Calculated properties

Task: estimate the r²SCANh result for BaCu$_4$S$_4$ (P$\bar{3}$m1).
Answer: ΔH$_f$ -0.65 eV per atom

Q: What does r²SCAN+rVV10 give for Hf$_2$Bi (I4/mmm)?
A: The ΔH$_f$ is -0.16 eV per atom.

Q: What does r2SCAN give for La$_3$CuN$_3$ (P4/mmm)?
A: The volume per atom is 17.7 Å³/atom.

Task: estimate the a learned potential, on slabs that it relaxed and DFT didn't result for HfPtAl (P$\bar{6}$2c).
Answer: average surface energy of the equilibrium crystal shape from slabs relaxed with a machine-learned potential rather than DFT 2.28 J/m², relative area of the predominant {hkl} family on the equilibrium crystal shape (ECS), from MLIP-optimized slabs without DFT reoptimization 44 %, flatness of the equilibrium crystal shape from slabs relaxed with a machine-learning potential rather than DFT 1.088, equilibrium crystal shape (ECS) elongation from MLFF-relaxed slabs without DFT relaxation 1 and sphericity Ψ of the Wulff construction from slabs optimized with a machine-learned interatomic potential and not with DFT 0.97

Task: estimate the r²SCAN+rVV10, against HSE06's band edges result for C at an interstitial site in In$_2$AlSb$_3$ (I$\bar{4}$m2).
Answer: donor ionization energy ΔE$_D$ from the conduction band edge 0.54 eV, acceptor ionization energy 0.40 eV and trap depth of the deepest defect level, relative to the nearest band edge 0.40 eV

In experiments on MgO2 (Pa-3), the optical gap is 4.41 eV (nanostructure, UV-Vis absorption).
Task: estimate the HSE06 result for MgO2 (Pa-3).
Answer: calculated lowest direct bandgap 6.46 eV

Q: What does r2SCAN give for TaFe$_2$B$_2$ (Pmc2$_1$)?
A: The ΔH$_f$ is -0.41 eV per atom.

Q: What does r²SCAN+rVV10 give for La$_4$Au$_2$O (Fd$\bar{3}$m)?
A: The G-modulus is 24 GPa and the elastic modulus is 65 GPa.

Q: What does r2SCAN give for Ni₂TbSi₂ (I4/mmm, tetragonal) (remark: 4f moments left out)?
A: The magnetization M is 0.00 μB per atom.

Q: What does r²SCAN+rVV10 give for a (110) slab of rock-salt SnTe (Fm$\bar{3}$m)?
A: The surface formation energy is 0.41 J/m².

Q: What does r2SCAN give for Mg$_5$Au$_4$Ge (P4/mmm)?
A: The bulk modulus K is 83 GPa.

Q: What does r²SCAN+rVV10 give for a (110) slab of ThNbGe$_2$ (Pnma)?
A: The surface formation energy is 1.56 J/m².

Q: What does PBEsol give for B82-Zr$_2$Al (P6$_3$/mmc)?
A: The bulk modulus K is 110 GPa.

Task: estimate the r2SCAN result for Ca3La4O9 (Cc).
Answer: ε$_∞$ (r2SCAN) 4.30

Q: What does a learned potential, on slabs that it relaxed and DFT didn't give for scheelite-type ZrGeO$_4$?
A: The average surface energy of the equilibrium crystal shape from slabs relaxed with a machine-learned potential rather than DFT is 1.67 J/m², the relative area of the predominant {hkl} family on the equilibrium crystal shape (ECS), from MLIP-optimized slabs without DFT reoptimization is 33 %, the flatness of the equilibrium crystal shape from slabs relaxed with a machine-learning potential rather than DFT is 1.34, the equilibrium crystal shape (ECS) elongation from MLFF-relaxed slabs without DFT relaxation is 1 and the sphericity Ψ of the Wulff construction from slabs optimized with a machine-learned interatomic potential and not with DFT is 0.95.

Q: What does r2SCAN give for Cu$_2$TiTe$_3$ (C2/m)?
A: The G-modulus is 28 GPa and the elastic modulus is 69 GPa.

Q: What does r²SCAN+rVV10 give for KGe$_3$As$_3$ (Pnma)?
A: The magnetization M is 0.00 μB per atom.

Q: What does r2SCAN give for In5Bi3 (I4/mcm)?
A: The ΔH$_f$ is 0.04 eV per atom.

Q: What does r²SCAN+rVV10 give for Ca$_5$Sb$_3$ (P6$_3$/mcm) (remark: the magnetic order is undecided)?
A: The largest atom-resolved magnetic moment is 0.07 μ_B, the saturation magnetization is 0.04 T and the magnitude of the spin polarization at the Fermi level is 22 %.

Task: estimate the r2SCAN result for the (112) surface of MnBe15Sn16P32 (P-4) (remark: may be polar).
Answer: surface formation energy 1.04 J/m²

Experiment gives GeTe (R3m) a bulk modulus of 35 GPa (synchrotron powder XRD in a diamond anvil cell).
Q: What does r²SCAN+rVV10 give for cubic GeTe?
A: The bulk modulus K is 54 GPa.

Q: What does r2SCAN give for Sc3PdCu8 (R-3m)?
A: The G-modulus is 44 GPa and the elastic modulus is 119 GPa.

Q: What does r²SCAN+rVV10 give for SrTeO$_4$ (Pbcn)?
A: The magnetization M is 0.00 μB per atom.

Q: What does r2SCAN give for Hf$_{15}$RhSi$_{16}$ (Cm)?
A: The density ρ is 9.97 g/cm^3, the decomposition energy (negative if stable) is 62 meV atom⁻¹, the cohesive energy per atom is 6.28 eV per atom and the total DOS at the Fermi energy is 0.32 per eV per atom.